Computed values

[PBE+D3] GeSiO4 in Pc, (010) surface, 10.2 Å film: ionization energy = 7.98 eV
[DFT (PBEsol)] rock-salt titanium carbide in Fm-3m: volume = 9.9 Å³ per atom; vs experimental value: volume = 10.13 Å³/atom (diffraction)
[DFT (PBEsol)] NiCdSn2 in P-3m1, (10-10) surface, 7.3 Å film: work function = 4.24 eV
[DFT (PBE)] ordered Sc0.5In0.25Al0.25N in Pmmm, neutral V_In defect, 32-atom cell, from the pure elements: formation energy = 3.12 eV
[DFT (PBEsol)] CrTi2Zr2N5 in Immm: lattice constant a = 3.076 Å, lattice constant b = 4.365 Å, lattice constant c = 15.34 Å, density = 6.451 g/cm³, mean distance to the nearest neighbour = 2.132 Å, shortest distance between two atoms = 2.083 Å
[DFT (PBE)] Al3PAs2(100) in I-4m2, 6.0 Å film: surface energy = 0.81 J/m²
[WC] In2CuAu3(110) in P4mm, 10.0 Å film: density of states within about 0.2 eV of the Fermi level = 0.331 states/eV per atom
[DFT (PBEsol)] bixbyite indium oxide, Sn_In defect (site 2 of 2), 1 in 16 (remark: doubtful): substitution energy = -0.08 eV
[DFT (PBEsol)] NaGeTaO5 in C2/c: volume = 12.9 Å³ per atom; vs experimental value: volume = 12.88 Å³/atom (295 K, diffraction)
[DFT (PBE)] wurtzite indium phosphide(10-10), 7.1 Å film (remark: doubtful: it includes the strain energy of another functional's geometry): surface energy = 0.51 J/m²; vs experimental value: InP (F-43m): surface energy = 0.86 J/m² (single crystal, (110) face, indentation bend fracture)
[r2SCAN0] spinel CoCr2O4 in Fd-3m, neutral Co vacancy, 28-atom cell: theoretical widest gap near the Fermi level = 3.317 eV, theoretical gap between filled and empty levels = 0.000 eV, net spin moment of the cell = 13 μB, largest spin moment on one atom = 2.848 μB; vs experimental value: undoped CoCr2O4 (Fd-3m): band gap = 2.5 eV (single crystal, 10 K, optical conductivity onset from reflectivity)
[DFT (PBEsol)] B1 indium nitride(001), 11.6 Å film: density of states within about 0.2 eV of the Fermi level = 0.073 states/eV per atom